Y3Pd2Ga in P4/mmm, substitutional zirconium impurity at the yttrium site (8-fold site), 1/12 substitution | HSE06 (remark: doubtful: it includes the strain energy of another functional's geometry) | substitutional energy 0.88 eV
Ti4AlC2S in P-6m2 | GAM | density of states N(E) averaged over approximately E_F ± 0.2 eV 0.273 states/eV per atom
TiSn2 in Fddd | GAM (remark: doubtful: it includes the strain energy of another functional's geometry) | formation energy from the elements -0.19 eV per atom
SrGaP in Pnma, substitutional tellurium impurity at the phosphorus site, 1/8 substitution | PBEsol | calculated occupied-unoccupied gap 0.000 eV
In5AlP4Sb2 in Cm | HSE06 | calculated bandgap energy 0.45 eV
KBa3Nb4O12 in P4/mmm, N substituting for O (site 3 of 3), 1 in 24 | SevenNet-0 (machine-learned potential) | substitutional energy 2.83 eV
YVO3 in Pnma | r2SCAN | highest spin magnetic moment among all atomic sites 1.617 Bohr magnetons [lab value: ordered moment = 1.72 μB (low-temperature perovskite phase (below 75 K), single crystal, for V, neutron diffraction magnetic refinement)]
IrCo4 in I4/mmm, (101) face, 7.6 Å thin film | HSE06 | density of states N(E) averaged over approximately E_F ± 0.2 eV 0.305 states/eV per atom | spin polarisation in the vicinity of the Fermi level -8.09 % | highest spin magnetic moment among all atomic sites 2.304 Bohr magnetons
Ti3Fe8Pt in P3m1, neutral vacancy on the titanium sublattice (next to 12 Fe and 4 Ti), 36 atoms/cell | r2SCAN (remark: doubtful) | density of states N(E) averaged over approximately E_F ± 0.4 eV 0.735 states/eV per atom | spin polarisation in the vicinity of the Fermi level -42.57 % | net magnetic moment of the simulation cell (spin only) 49.5 Bohr magnetons | highest spin magnetic moment among all atomic sites 2.703 Bohr magnetons
Sr2Rh2Ga3 in C2/m, Cu substituting for Rh, 1 in 8 | SevenNet-0 (machine-learned potential) (remark: doubtful: it relaxed to a cell whose proportions differ from the given one's by over 8%) | substitutional energy 1.11 eV
TaNi5 in C2/m, (110) surface, 12.8 Å film | r2SCAN | density of states N(E) averaged over approximately E_F ± 0.2 eV 0.842 states/eV per atom
WFeCo2 in P4/mmm, substitutional ruthenium impurity at the iron site, 1/8 substitution | r²SCAN+rVV10 | density of states N(E) averaged over approximately E_F ± 0.4 eV 0.751 states/eV per atom
Ir4Al in I4/m, (100) face, 9.0 Å thin film | HSE06 | density of states N(E) averaged over approximately E_F ± 0.2 eV 0.511 states/eV per atom
Sn5Se5S in C2/m, (100) face, 18.3 Å thin film | HSE06 (remark: doubtful: it includes the strain energy of another functional's geometry) | surface formation energy 0.40 J m-2
Sn6GeSi9 in Cm, neutral vacancy on the silicon sublattice (site 7 of 9), 48 atoms/cell | HSE06 | calculated occupied-unoccupied gap 0.000 eV
Ti2InN MAX phase | LDA | calculated bandgap energy 0.00 eV [lab value: band gap = 0 eV (Cr2AlC type, a metal, no gap)]